| crystal | space group | expt. | functional | remark | result |
|---|---|---|---|---|---|
| ErFeO3 | Pnma | a = 5.252, b = 5.576, c = 7.579 Å (orthorhombic distorted perovskite, Pbnm setting, diffraction, on the paper's own axes) | revPBE | - | lattice constant a 5.653 Å; lattice constant b 7.698 Å; lattice constant c 5.280 Å |
| Heusler Ni2TiGa | Fm-3m | a = 5.88 Å (diffraction) | revPBE | - | lattice constant a 5.932 Å |
| VMgLiO4 | No. 63 | a = 5.628, b = 8.612, c = 6.238 Å (293 K, diffraction, on the paper's own axes) | DFT (PBEsol) | - | lattice constant a 5.616 Å; lattice constant b 8.573 Å; lattice constant c 6.226 Å |
| C15 YFe2 | Fd-3m | a = 7.363 Å (MgCu2 type (C15)) | vdW-DF2 | - | lattice constant a 7.420 Å |
| romarchite (SnO) | - | a = 3.804, c = 4.826 Å (tetragonal PbO (B10) type) | hybrid DFT (HSE06) | - | lattice constant a 3.800 Å; lattice constant c 5.021 Å |
| ThO2 | No. 225 | a = 5.59 Å (cubic) | r2SCAN+rVV10 | - | lattice constant a 5.587 Å |
| MgBaF4 | No. 36 | a = 4.126, b = 14.518, c = 5.821 Å (orthorhombic BaZnF4 type, single crystal, Cmc21 setting, single-crystal diffraction data from literature, on the paper's own axes) | BEEF-vdW | - | lattice constant a 4.186 Å; lattice constant b 15.061 Å; lattice constant c 5.961 Å |
| Cd2SrSb2 | No. 164 | a = 4.709, c = 7.822 Å (diffraction) | rVV10 | - | lattice constant a 4.817 Å; lattice constant c 7.883 Å |
| β-RuP4 | - | a = 4.713 Å (diffraction, on the paper's own axes) | RPBE | - | lattice constant a 4.770 Å; lattice constant b 7.241 Å; lattice constant c 7.618 Å; cell angle α 111.19 degrees; cell angle β 90.37 degrees; cell angle γ 100.43 degrees |
| K2SO4 | Pnma | a = 7.422, b = 5.723, c = 9.998 Å (15 K, diffraction, on the paper's own axes) | optB86b-vdW | - | lattice constant a 7.451 Å; lattice constant b 5.727 Å; lattice constant c 10.025 Å |
| Cr7C3 | No. 62 | a = 4.526, b = 7.01, c = 12.142 Å (diffraction, on the paper's own axes) | vdW-DF2 | - | lattice constant a 4.620 Å; lattice constant b 6.970 Å; lattice constant c 12.338 Å |
| gamma-PbCsI3 | No. 62 | a = 10.434, b = 4.79, c = 17.761 Å (293 K, diffraction, on the paper's own axes) | HSE06+D3 | - | lattice constant a 8.973 Å; lattice constant b 12.351 Å; lattice constant c 8.140 Å |
| rock-salt NaCl | No. 225 | a = 5.64 Å (cubic) | PBE+D3 | - | lattice constant a 5.578 Å |
| InSb2Se4Br | No. 12 | a = 20.772, b = 4.002, c = 11.939 Å (293 K, X-ray diffraction, on the paper's own axes) | DFT-LDA | - | lattice constant a 20.435 Å; lattice constant b 3.969 Å; lattice constant c 11.656 Å; cell angle β 118.65 degrees |
| Be | No. 194 | a = 2.286, c = 3.585 Å (A3 (hexagonal close-packed), 298 K) | optB86b-vdW | - | lattice constant a 2.265 Å; lattice constant c 3.555 Å |
| Yb-211 (CuYb2BaO5) | - | a = 12.065, b = 5.615, c = 7.057 Å (diffraction, on the paper's own axes) | revPBE+D3 | - | lattice constant a 12.046 Å; lattice constant b 5.604 Å; lattice constant c 7.133 Å |
| pyrite-type OsTe2 | - | a = 6.397 Å (experimental value quoted from Dey and Jain 2004) | B3LYP | - | lattice constant a 6.525 Å |
| Ba | Im-3m | a = 5.025 Å (cI2) | rev-vdW-DF2 | - | lattice constant a 4.911 Å |
| A15 GaMo3 | No. 223 | a = 4.943 Å (β-W type) | revPBE | - | lattice constant a 4.983 Å |
| Rh | Fm-3m | a = 3.796 Å (fcc, 293 K) | LAK | - | lattice constant a 3.870 Å |
| cotunnite-type SnCl2 | No. 62 | a = 7.793, b = 4.43, c = 9.207 Å (diffraction, on the paper's own axes) | BLYP | it relaxed far from the starting structure | lattice constant a 8.268 Å; lattice constant b 4.352 Å; lattice constant c 17.791 Å |
| CeNiC2 | Amm2 | a = 3.874, b = 4.546, c = 6.159 Å (orthorhombic Amm2, 293 K, single crystal XRD, on the paper's own axes) | r2SCAN+rVV10 | - | lattice constant a 3.846 Å; lattice constant b 4.496 Å; lattice constant c 6.029 Å |
| C15 Rh2La | - | a = 7.64 Å (C15 Cu2Mg type) | DFT (PBE) | - | lattice constant a 7.698 Å |
| Al3SrLiN4 | No. 2 | - | AM05 | - | lattice constant a 5.836 Å; lattice constant b 7.472 Å; lattice constant c 9.920 Å; cell angle α 83.57 degrees; cell angle β 76.81 degrees; cell angle γ 79.56 degrees |
| Sc5Ge3 | No. 193 | a = 7.94, c = 5.88 Å (hexagonal) | AM05 | - | lattice constant a 7.882 Å; lattice constant c 5.816 Å |
| Pb2V3O18Se5 | No. 62 | a = 17.013, b = 10.71, c = 9.059 Å (293 K, diffraction, on the paper's own axes) | HSE06+D3 | - | lattice constant a 16.726 Å; lattice constant b 10.651 Å; lattice constant c 8.966 Å |
| In2Ba2Se5 | No. 61 | a = 12.225, b = 13.657, c = 13.182 Å (diffraction, on the paper's own axes) | optB86b-vdW | - | lattice constant a 12.272 Å; lattice constant b 13.653 Å; lattice constant c 13.165 Å |
| Al2W3O12 | Pbcn | - | DFT (PBE) | - | lattice constant a 12.839 Å; lattice constant b 9.177 Å; lattice constant c 9.262 Å |
| PrB6 | No. 221 | a = 4.133 Å | DFT (PBEsol) | - | lattice constant a 4.122 Å |
| tolbachite (CuCl2) | - | a = 6.897, b = 3.296, c = 6.816 Å (monoclinic layered, 293 K, x-ray powder diffraction, on the paper's own axes) | B3LYP | it relaxed far from the starting structure | lattice constant a 8.468 Å; lattice constant b 3.334 Å; lattice constant c 10.668 Å; cell angle β 114.59 degrees |
| CsVO3 | Pbcm | a = 5.393, b = 12.249, c = 5.786 Å (diffraction, on the paper's own axes) | DFT (r2SCAN) | - | lattice constant a 5.462 Å; lattice constant b 12.293 Å; lattice constant c 5.782 Å |
| AlOCl | No. 59 | a = 3.61, b = 3.62, c = 7.67 Å (diffraction, on the paper's own axes) | vdW-DF-cx | - | lattice constant a 3.151 Å; lattice constant b 3.641 Å; lattice constant c 7.932 Å |